First-principles data

Within DFT-PBEsol, defect chalcopyrite CdIn2Se4 (I-4) is found to have a mean atomic volume of 28 Å3/atom.

Within DFT (LDA), Cd1 Hg3 Te4 (#215) is found to have a mean atomic volume of 33 Å3/atom.

InSb3SeTe5 (Pm) was studied in SevenNet-0+D3(BJ) (machine-learned potential), where its mean atomic volume equals 30 Å3/atom.

Within PET-MAD-S 1.6+D3(BJ) (machine-learned potential), Bi1 S2 Sb1 Te1 (#10) is found to have a mean atomic volume of 28 Å3/atom.

Within SevenNet-l3i5 (machine-learned potential), trigonal tellurium is found to have a mean atomic volume of 35 Å3/atom. Experiment gives it a volume of 33.94 Å³/atom (diffraction).

Ge3 Mg4 N8 Si1 (#1) was studied in DFT (LDA), where its mean atomic volume equals 11 Å3/atom.

Within DFT (LDA), P1 Sb2 Y3 (#71) is found to have a mean atomic volume of 26 Å3/atom.

Ag3 Rh1 (#65) was studied in PET-OMat-S (machine-learned potential), where its mean atomic volume equals 17 Å3/atom.

Within PBE+D3(BJ), In2TeSe (R3m) is found to have a mean atomic volume of 32 Å3/atom.

Within PET-MAD-S 1.6 (machine-learned potential), PtPdSi2 (P21/m) is found to have a mean atomic volume of 15 Å3/atom.

Within GFN1-xTB (tight binding), As1 In4 P2 Sb1 (#25) is found to have a mean atomic volume of 29 Å3/atom.

Within MACE-MPA-0 (machine-learned potential), orthorhombic lanthanum orthotantalate is found to have a mean atomic volume of 14 Å3/atom. Measurements on it find a volume of 13.63 Å³/atom (diffraction).

Mo5 Ti2 (#12) was studied in DFT-PBEsol, where its mean atomic volume equals 15 Å3/atom.

Within DFT-PBEsol, As3 Ga2 In1 (#156) is found to have a mean atomic volume of 25 Å3/atom.

Within PBE+D3(BJ), In4 S1 Se2 Te1 (#8) is found to have a mean atomic volume of 30 Å3/atom.

Ba1 O9 Sr2 Zr3 (#164) was studied in MACE-MPA-0 (machine-learned potential), where its mean atomic volume equals 15 Å3/atom.

Within MACE-MPA-0 (machine-learned potential), B1 lanthanum monoantimonide is found to have a mean atomic volume of 35 Å3/atom. Experiment gives LaSb (Fm-3m) a volume of 34.35 Å³/atom (diffraction).

Within GFN1-xTB (tight binding), Ge1 Sn1 (#45) is found to have a mean atomic volume of 25 Å3/atom.

Within DFT-PBE, Hf1 O4 Sn1 (#11) is found to have a mean atomic volume of 12 Å3/atom.

zinc-blende SiGe was studied in DFT-PBE, where its mean atomic volume equals 22 Å3/atom.

TiNbMoSi6 (P2) was studied in DFT-PBEsol, where its mean atomic volume equals 14 Å3/atom.

zinc-blende indium monophosphide (#216) was studied in PBE+D4, where its mean atomic volume equals 26 Å3/atom. Experiment gives it a volume of 25.27 Å³/atom (diffraction).

TiNbAlC (P-3m1) was studied in DFT-PBEsol, where its mean atomic volume equals 14 Å3/atom.

Ge1 Mg2 O6 Ti1 (#146) was studied in MACE-MPA-0 (machine-learned potential), where its mean atomic volume equals 10 Å3/atom.

N3 Nb1 Ta2 (#189) was studied in DFT-PBEsol, where its mean atomic volume equals 11 Å3/atom.

F1 Fe1 O4 Te1 (#15) was studied in DFT-PBEsol (remark: not the ground state), where its mean atomic volume equals 14 Å3/atom.

Within MACE-MPA-0 (machine-learned potential), Ca1 O6 Pb1 Ru2 (#121) is found to have a mean atomic volume of 12 Å3/atom.

Within DFT-PBE, Na3LiF4 (Pm-3m) is found to have a mean atomic volume of 12 Å3/atom.

Within DFT (LDA), Ca1 Ni2 Si2 (#139) is found to have a mean atomic volume of 14 Å3/atom.

C5 Si3 (#156) was studied in DFT-PBE, where its mean atomic volume equals 9 Å3/atom.

In4 P3 Sb1 (#215) was studied in DFT-PBEsol, where its mean atomic volume equals 28 Å3/atom.

Within PBE+D3(BJ), Bi1 Sb3 Te6 (#8) is found to have a mean atomic volume of 32 Å3/atom.